First-principles data

- rock-salt NaCl: DFT (PBE) lattice parameter a 5.684 angstrom, mass density 2.113 g cm⁻³, avg. NN distance rNN 2.842 angstrom, smallest interatomic separation 2.842 angstrom; vs experimental value: a = 5.639 Å (single crystal, equal to 2d of 200 planes), density = 2.17 g/cm³ (rock salt)
- WMoSe₄ (No. 59): PBE+D3(BJ) lattice parameter a 3.280 angstrom, lattice constant b 12.76 angstrom, lattice constant c 5.683 angstrom, mass density 8.321 g cm⁻³, avg. NN distance rNN 2.531 angstrom, average interlayer distance d 6.377 angstrom
- VSSe (P63mc): PBE+D3(BJ) lattice parameter a 3.208 angstrom, lattice constant c 11.82 angstrom
- MgO (No. 225), substitutional Au on the Mg site (Au_Mg), 3.7% Au: DFT (PBEsol) lattice parameter a 4.238 angstrom, average distance from the dopant site to its 6 nearest neighbors 2.262 angstrom, change in average atomic volume 1.989 %
- W₂S₃Se (No. 156), substitutional Cl on the Se site (Cl_Se), 1 in 4: PBE+D3(BJ) lattice parameter a 3.167 angstrom, lattice constant c 12.28 angstrom, average distance from the dopant site to its 3 nearest neighbors 2.498 angstrom, change in average atomic volume -1.036 %
- Ge₃SiO₈ (No. 65), substitutional Ag on the Si site (Ag_Si), 1 in 4: DFT (PBE) lattice parameter a 6.334 angstrom, lattice constant b 6.321 angstrom, lattice constant c 5.754 angstrom, average distance from the dopant site to its 6 nearest neighbors 2.036 angstrom, change in average atomic volume 3.289 %
- rutile GeO₂, substitutional Fe on the Ge site (Fe_Ge), 1 in 8: DFT (PBEsol) lattice parameter a 4.416 angstrom, lattice constant c 2.897 angstrom, average distance from the dopant site to its 6 nearest neighbors 1.881 angstrom, change in average atomic volume -0.711 %
- NaBS2 (P21/c): DFT (PBEsol) lattice parameter a 7.230 angstrom, lattice constant b 5.458 angstrom, lattice constant c 10.79 angstrom
- In₃GaSe₃S (No. 156): r²SCAN+D3(BJ) lattice parameter a 3.913 angstrom, lattice constant c 16.55 angstrom
- B2AsSb (R3m): DFT-LDA lattice parameter a 3.508 angstrom, lattice constant c 17.22 angstrom, mass density 5.925 g cm⁻³, avg. NN distance rNN 2.096 angstrom, smallest interatomic separation 2.040 angstrom
- zinc-blende InP (No. 216), substitutional Ge on the In site (Ge_In), 1 in 27: DFT (PBEsol) lattice parameter a 5.874 angstrom, average distance from the dopant site to its 4 nearest neighbors 2.420 angstrom, change in average atomic volume -0.214 %
- hexagonal close-packed Mg: DFT (PBE) lattice parameter a 3.201 angstrom, lattice constant c 5.158 angstrom, mass density 1.764 g cm⁻³, avg. NN distance rNN 3.173 angstrom, average distance between Mg and its 12 nearest neighbours 3.187 angstrom; vs experimental value: a = 3.2, c = 5.2 Å (hexagonal, 293 K), density = 1730 kg/m³ (298 K)
- In7AlN8 (P-42m): DFT (r2SCAN) lattice parameter a 4.921 angstrom, lattice constant c 9.832 angstrom
- Hf2ZrTiO8 (I-4), Si substituting for Ti, 1 in 4: DFT (PBE) lattice parameter a 5.032 angstrom, lattice constant c 10.48 angstrom, average distance from the dopant site to its 4 nearest neighbors 1.689 angstrom, change in average atomic volume -0.716 %
- Co7AuIn4 (P2/m), Al substituting for In (next to 1 Au, 10 Co and 3 In), 1 in 8: DFT (r2SCAN) lattice parameter a 5.327 angstrom, lattice constant b 4.285 angstrom, lattice constant c 7.494 angstrom, average distance from the dopant site to its 14 nearest neighbors 2.741 angstrom, change in average atomic volume -0.841 %
- tetragonal SrHfO₃ (No. 140): DFT (PBE) lattice parameter a 5.779 angstrom, lattice constant c 8.325 angstrom, mass density 7.504 g cm⁻³, avg. NN distance rNN 2.194 angstrom, smallest interatomic separation 2.081 angstrom; vs experimental value: SrHfO3 (perovskite): density = 7.74 g/cm³ (from unit-cell volume)
- SnSiO4 (C2): DFT (PBE) lattice parameter a 13.28 angstrom, lattice constant b 5.080 angstrom, lattice constant c 9.241 angstrom, mass density 2.998 g cm⁻³, avg. NN distance rNN 1.741 angstrom, lattice parameter β (conventional cell) 131.5 degrees
- β-InSe (P63/mmc): PBE+D3(BJ) lattice parameter a 4.029 angstrom, lattice constant c 16.89 angstrom; vs experimental value: a = 4, c = 16.62 Å (powder, X-ray diffraction)
- CuSn₅O₆ (No. 99): rev-vdW-DF2 lattice parameter a 3.842 angstrom, lattice constant c 13.93 angstrom
- MgZn₃O₄ (No. 8), substitutional N on the O site (N_O) (site 1 of 4), under -2.4% of biaxial strain in the (11-20) plane, 1 in 16: DFT (PBEsol) lattice parameter a 5.488 angstrom, lattice constant b 3.357 angstrom, lattice constant c 10.10 angstrom, average distance from the dopant site to its 4 nearest neighbors 1.982 angstrom, change in average atomic volume 0.586 %
- Ag₂Na₂Cl₃Br (No. 25), under +2.4% of biaxial strain in the (001) plane (on the ordered crystal's own axes): DFT (PBE) lattice parameter a 4.164 angstrom, lattice constant b 5.928 angstrom, lattice constant c 7.811 angstrom
- Cd₂Hg₂Se₃Te (No. 6): DFT (PBEsol) lattice parameter a 7.171 angstrom, lattice constant b 4.389 angstrom, lattice constant c 7.597 angstrom
- Pt₂NiCuAl₄ (No. 5), substitutional Zn on the Pt site (Zn_Pt) (next to 8 Al, 2 Cu, 1 Ni and 3 Pt), 1 in 8: DFT (PBE) lattice parameter a 6.033 angstrom, lattice constant b 11.95 angstrom, lattice constant c 3.057 angstrom, average distance from the dopant site to its 14 nearest neighbors 2.806 angstrom, change in average atomic volume 0.061 %
- Cu3Co3S4Se2 (P3m1): DFT (PBE) lattice parameter a 3.677 angstrom, lattice constant c 17.32 angstrom